Calculated properties

formula & space group & case & expt. & functional & remark & result \\
\hline
cubic AlN & Fm$\bar{3}$m, #225 & - & AlN (phase not stated): static permittivity 9 (gate dielectric) & PBE & - & static dielectric constant 19.6 \\
ilmenite-type MnO$_3$Sn & R$\bar{3}$, #148 & - & - & PBEsol+U & - & largest spin moment on one atom 4.591 μB \\
monoclinic O$_4$Ru & C2/c, #15 & - & - & r2SCAN+rVV10 & - & theoretical band gap 2.52 eV \\
monoclinic AlAs$_2$B$_3$P$_2$ & Cm, #8 & - & - & PBEsol & doubtful & shear modulus (Hill average) 78.44 GPa; Young's modulus (Hill average) 192.8 GPa; Poisson's ratio (Hill average) 0.229; Vickers hardness (empirical estimate) 11.85 GPa; longitudinal speed of sound in a polycrystal 7.600 km/s; transverse speed of sound in a polycrystal 4.506 km/s \\
high cristobalite (O$_2$Si) & - & - & O2Si (P42/mnm): optical gap 8.75 eV (single crystal, 290 K, optical absorption threshold) & GW (G0W0 from PBE) & - & theoretical smallest direct gap 8.488 eV \\
monoclinic Ag$_2$GeTe$_3$ & Cc, #9 & - & - & MACE-MPA-0 (machine-learned potential) & - & formation energy -0.11 eV/atom \\
HgZn2Se3 & Immm & at 5 GPa & - & PBEsol & - & density of states within about 0.2 eV of the Fermi level 0.351 states/eV per atom \\
trigonal Al$_3$AsIn$_3$P$_5$ & P3m1, #156 & - & - & HSE06 & - & theoretical band gap 1.59 eV \\
Sc2AlGaN4 & Cm & - & - & PET-OMat-S (machine-learned potential) & - & volume 10.4 Å³/atom \\
6H-SZn & P6$_3$mc, #186 & input structure: variant 2 in space group P63mc & SZn (β, F-43m): bulk modulus 76.6 GPa & PBEsol & - & bulk modulus 100 GPa \\
NaAgLu2O4 & I-4m2 & - & - & HSE06@PBE & - & theoretical band gap 1.95 eV \\
orthorhombic BiBr$_2$LaN$_2$ & Pmm2, #25 & - & - & SCAN & doubtful: it includes the strain energy of another functional's geometry & formation energy -0.51 eV/atom \\
PbNiCl4 & C2/m & -1.5% biaxial strain in the (100) plane & - & rev-vdW-DF2 & - & lattice constant a 11.51 Å; lattice constant b 3.680 Å; lattice constant c 6.934 Å; density 4.753 g/cm³; mean distance to the nearest neighbour 2.494 Å; shortest distance from Ni to its first shell of neighbours 2.406 Å \\
cubic BiK$_2$NbO$_6$ & Fm$\bar{3}$m, #225 & - & - & revPBE & - & formation energy -1.60 eV/atom \\
SbScSeTe$_2$ & - & two-dimensional crystal, +0.5% uniaxial strain along the shortest lattice vector & - & PBE & doubtful: the k-points may have missed a band edge, or a crossing of bands & ionization energy 5.80 eV \\
Cd4SeS3 & P4/mmm & - & - & LDA (VWN) & doubtful & density of states within about 0.2 eV of the Fermi level 0.111 states/eV per atom \\
trigonal HgS$_2$Zn & P3m1, #156 & (0001)-plane biaxial strain: -3.6% & - & PBEsol & - & lowest optical phonon at the zone centre (negative if imaginary) 33.11 cm⁻¹ \\
trigonal In$_4$S$_2$SeTe & P3m1, #156 & - & - & PBE+D3 & - & volume 29.8 Å³/atom \\
Ru2Ni & P4/nmm & -2% biaxial strain in the (100) plane & - & vdW-DF & - & density of states within about 0.2 eV of the Fermi level 1.269 states/eV per atom \\
tetragonal NiRu$_5$Ti$_4$ & P4/mmm, #123 & - & - & PBE & - & theoretical band gap 0.00 eV \\
monoclinic CoNi$_2$RuSi$_8$ & P2/m, #10 & (001)-plane biaxial strain: -3% & - & LDA & doubtful & energy relative to the unstrained cell 23.45 meV/atom \\
orthorhombic CaO$_6$PbTi$_2$ & Pmm2, #25 & under uniaxial strain of -0.75% in the [010] direction & - & PBEsol & - & volume 12.7 Å³/atom \\
orthorhombic Mg$_3$O$_4$Zn & Cmmm, #65 & under uniaxial strain of -0.8% in the [010] direction & - & rigid-ion Morse (force field) & - & energy relative to the unstrained cell 0.473 meV/atom; uniaxial stress, positive in tension -2.044 GPa \\
monoclinic Ag$_2$GeO$_2$ & C2/c, #15 & - & - & MACE-MPA-0 (machine-learned potential) & - & bulk modulus 51 GPa \\